crystal	space group	case	method	remark	result	lab value
Cu₂BiO₄	I4₁/a, tetragonal	-	r²SCAN+rVV10	-	calculated E_g (direct) 0.32 eV	-
Zr₅Se₄(110) surface	I4/m, tetragonal	-	r²SCAN	-	surface energy per unit area 0.6 J m-2	-
ordered Mn₃Ge₀.₅Si₀.₅	P4/mmm, tetragonal	-	r²SCAN	-	elongation of the crystal's equilibrium form 1; flatness of the equilibrium crystal shape 1.04; average surface energy of the equilibrium crystal shape 1.68 J m-2; formation energy at a particle size of 5 nm -0.050 eV atom⁻¹; equilibrium morphology sphericity 0.92	-
Co₂Mg₂I	P6₃/mmc, hexagonal	-	r²SCAN	-	mass density 4.79 g/cm^3; decomposition energy ΔE_d (compound minus competing phases) 270 meV atom⁻¹; E_coh 2.92 eV atom⁻¹; DOS at E_F 0.45 per eV per atom	-
Ba₃Si₄P₆	P2₁/m, monoclinic	-	r²SCAN	-	elastic shear modulus 34 GPa; elastic modulus 86 GPa	-
CuCoZr₂Ge₂	P2₁/m, monoclinic	-	r²SCAN	-	formation energy -0.7 eV atom⁻¹	-
Ca7Sc16RhSe32	P-1	(001) surface	r²SCAN	may be polar	surface energy per unit area 0.6 J m-2	-
Zr₃Ca₂O₈	C2/m, monoclinic	-	SCAN	-	magnetic moment per atom 0.0 μB/atom	-
CuIn2AsTe2	I-4m2	-	r²SCAN+rVV10	-	mass density 5.90 g/cm^3; decomposition energy ΔE_d (compound minus competing phases) 2 meV atom⁻¹; E_coh 3.25 eV atom⁻¹	-
TaS	P-6m2, hexagonal	temperature: 300	self-consistent phonons (a learned potential corrected by r²SCAN, on DFT's structure as the potential relaxed it when warm)	-	SCPH lowest static phonon frequency of the superlattice at 300 K with an interatomic potential corrected to the r2SCAN level 46 cm⁻¹; static ω of the softest cell-doubling phonon (T = 300 K, SCPH, r²SCAN-corrected ML potential) 87 cm⁻¹; static frequency of the lowest-lying zone-centre optic mode at 300 K by SCPH with an interatomic potential corrected to the r2SCAN level 322 cm⁻¹; σ^A (300 K, SCPH, r²SCAN-corrected MLIP, incl. zero-point motion) 0.21; V(300 K) from SCPH with an ML potential corrected to r²SCAN 15.49 Å³/atom; vibrational free energy at 300 K from SCPH with an r2SCAN-corrected potential -2.5 meV atom⁻¹	-
LaPdIn2	Cmcm	(170) surface	LDA	-	workfunction 3.6 eV	-
Ag₇Te₂Se₂(11-1) surface	Cm, monoclinic	-	r²SCAN	-	surface energy per unit area 0.3 J m-2	-
In₂IrSr(010) surface	Cmcm, orthorhombic	slab: large	the study of adsorption in HSE06 (starting from r²SCAN's structures)	-	adsorption energy E_ads of N at the HSE06 level 0.87 eV; adsorption energy E_ads of O at the HSE06 level -0.61 eV; HSE06 adsorption energy difference ΔE_N* − ΔE_O* 1.48 eV	-
IrNi₂Sc₃(01-14) surface	P-3m1, trigonal	-	r²SCAN+rVV10	-	surface energy per unit area 1.8 J m-2	-
Zn₃AuLa₂(111) surface	Fmmm, orthorhombic	-	RPBE	on (111), N next to La, H to La and Zn	RPBE energy barrier for dissociative chemisorption of NH₃(g) 0.39 eV; RPBE activation energy for NH₃* dissociation 0.96 eV; RPBE energy of the NH₃ dissociation transition state relative to the gas-phase molecule and clean surface 0.393 eV; dissociative chemisorption energy of NH₃ with fragments on neighbouring sites at the RPBE level -0.62 eV	-
VZnBaF₇	P2₁/c, monoclinic	-	r²SCAN+rVV10	-	mass density 4.97 g/cm^3; decomposition energy ΔE_d (compound minus competing phases) -2 meV atom⁻¹; E_coh 4.93 eV atom⁻¹	-
BiGeTe3	R-3	(0001) surface, against: InP	band alignment (HSE06, as a correction to r²SCAN+rVV10)	-	barrier height for electron injection from InP (HSE06) -0.13 eV; hole barrier height Φ_h from InP (HSE06) -0.46 eV; HSE06 limiting barrier height for carriers from InP -0.46 eV	-
GaCo₄Fe(10-12) surface	P3m1, trigonal	slab: large	r²SCAN	-	E_ads(H) from r2SCAN -0.69 eV; E_ads(S) from r2SCAN -2.395 eV; difference in adsorption energies (H minus S) at the r²SCAN level 1.71 eV	-
Ti₃GeO₈	P2/m, monoclinic	neutral vacant oxygen site (Va_{O}), O-rich growth conditions	r²SCAN	-	defect formation enthalpy ΔH_f 4.8 eV	-
Al₂₄Ga₇BiN₃₂	Cm, monoclinic	-	HSE06 with spin-orbit coupling	-	HSE06 band gap including spin-orbit coupling 2.63 eV; HSE06 spin splitting at the valence band maximum 0.000 meV; linear-in-k spin-splitting parameter of the valence band edge from HSE06 0.01 eV Å; HSE06 Rashba fraction of the VBM spin texture 0.00 %; HSE06 spin splitting at the conduction band minimum 69 meV; CBM k-linear spin-splitting strength (HSE06+SOC) 0.67 eV Å	-
Ba(OH)2·3H2O	Pnma	-	r²SCAN	-	bulk modulus K 34 GPa	-
TbCuW2O8	P-1	interstitial Zn	r²SCAN, against HSE06's band edges	4f levels left out	min(E_T − E_V, E_C − E_T) for the deepest defect level 0.97 eV	-
Ta₃Zr₂Ge₄(111) surface	Pnma, orthorhombic	-	r²SCAN	-	workfunction 4.2 eV	-
CdTe	-	-	r²SCAN+rVV10	-	average volume per atom 35 Å³/atom	volume 34.01 Å³/atom (diffraction)